Simulation summary

SiB2S3 in R-3, #148 by DFT (r2SCAN) → calculated VBM–CBM gap 0.00 eV
Zr2ZnSi2As2 in P-4m2, #115 by DFT (PBEsol) → calculated VBM–CBM gap 0.00 eV
AgCuHgZnBr6 in P2, #3 by DD-r2SCANH with spin-orbit coupling → calculated VBM–CBM gap 2.74 eV
HfTiO4 in P2/c by hybrid DFT (HSE06) → calculated VBM–CBM gap 4.83 eV; vs observed: HfTiO4 (orthorhombic, Pbcn): optical gap = 3.42 eV (nanostructure, nanocrystalline sputtered film, allowed indirect transition, optical transmission)
ZnBe2S3 in Cmc21, #36 by hybrid DFT (HSE06) → calculated VBM–CBM gap 4.71 eV
Mg4V2O9 in P-3c1, #165 by GW (G0W0@r2SCAN) → calculated VBM–CBM gap 3.91 eV
thallium monoselenide (TlSe) in I4/mmm, #139 by DFT (r2SCAN) → calculated VBM–CBM gap 0.00 eV; vs observed: TlSe (I4/mcm): band gap = 0.74 eV (298 K)
pyrite-type ruthenium disulphide by G0W0 with spin-orbit coupling → calculated VBM–CBM gap 1.32 eV; vs observed: band gap = 1.3 eV (indirect)
ScNiH3 in Cmcm, #63 by DFT (r2SCAN) → calculated VBM–CBM gap 0.00 eV
Ga3Mo4Se11 in P321, #150 by DD-r2SCANH with spin-orbit coupling → calculated VBM–CBM gap 1.68 eV
SrTa2N4 in P63, #173 by hybrid DFT (HSE06) → calculated VBM–CBM gap 3.78 eV
ordered Ga0.2Al0.8Sb0.8As0.2 in I-4, #82 by DFT (r2SCAN) → calculated VBM–CBM gap 1.47 eV
PbSnSb2Te2 in P3m1, #156 by hybrid DFT (HSE06) (remark: without spin-orbit coupling) → calculated VBM–CBM gap 0.32 eV
AgScHfO4 in Pnma, #62 by DFT (r2SCAN) → calculated VBM–CBM gap 2.78 eV
Ba3ScTe5 in P63/mcm, #193 by r2SCAN+rVV10 → calculated VBM–CBM gap 0.00 eV
molybdenum(IV) selenide (MoSe2) in R3m, #160 by HSE06+D3 → calculated VBM–CBM gap 1.14 eV; vs observed: MoSe2 (3-layer polytype, R3m): optical gap = 1.51 eV (nanostructure, 2 layers, photoluminescence)
CaSb2O4 in C2/m, #12 by HSEsol → calculated VBM–CBM gap 3.63 eV
IrZn2 in Cmcm, #63 by r2SCAN+rVV10 → calculated VBM–CBM gap 0.00 eV; vs observed: IrZn2 (phase not stated): band gap = 0 eV (a metal, no gap)
Co3AlO6 in R3, #146 by DD-r2SCANH → calculated VBM–CBM gap 3.27 eV
bismuth orthoniobate (BiNbO4) in P2/c, #13 by hybrid DFT (HSE06) → calculated VBM–CBM gap 3.32 eV; vs observed: BiNbO4 (phase not stated): band gap = 2.6 eV
TlInSeS in R3m, #160 by HSE06+D3 → calculated VBM–CBM gap 0.74 eV
Ti2GeO6 in I41/amd, #141 by r2SCAN+rVV10 → calculated VBM–CBM gap 2.57 eV
Nb2CS2 in P3m1, #156 by HSE06+D3 → calculated VBM–CBM gap 0.00 eV; vs observed: Nb2CS2 (MXene): band gap = 0 eV (a metal, no gap)
Cu6HfTaTe7I in Cm, #8 by hybrid DFT (HSE06) → calculated VBM–CBM gap 1.75 eV
chalcopyrite cadmium germanium diphosphide by G0W0 with spin-orbit coupling → calculated VBM–CBM gap 1.65 eV; vs observed: band gap = 1.72 eV
CH2B3N3 in Pmm2, #25 by hybrid DFT (HSE06) → calculated VBM–CBM gap 5.69 eV
KTlRe2O8 in I-4, #82 by hybrid DFT (HSE06) → calculated VBM–CBM gap 4.39 eV
MgGa6Al5Nb3O24 in Cm by hybrid DFT (HSE06) → calculated VBM–CBM gap 2.01 eV
Rb4NaEr2(SeO3)F9 in R3m by hybrid DFT (HSE06) (remark: 4f levels left out) → calculated VBM–CBM gap 6.67 eV
Mg2ZnF6 in P42/mnm by DD-r2SCANH with spin-orbit coupling → calculated VBM–CBM gap 12.04 eV
Al2SiO5 in I41/amd by hybrid DFT (HSE06) → calculated VBM–CBM gap 7.52 eV; vs observed: Al2SiO5 (Pnma): band gap = 9.1 eV (single crystal, XPS valence edge plus core-level electron energy loss onset)
ZnV4O11 in C2/m by hybrid DFT (HSE06) → calculated VBM–CBM gap 3.12 eV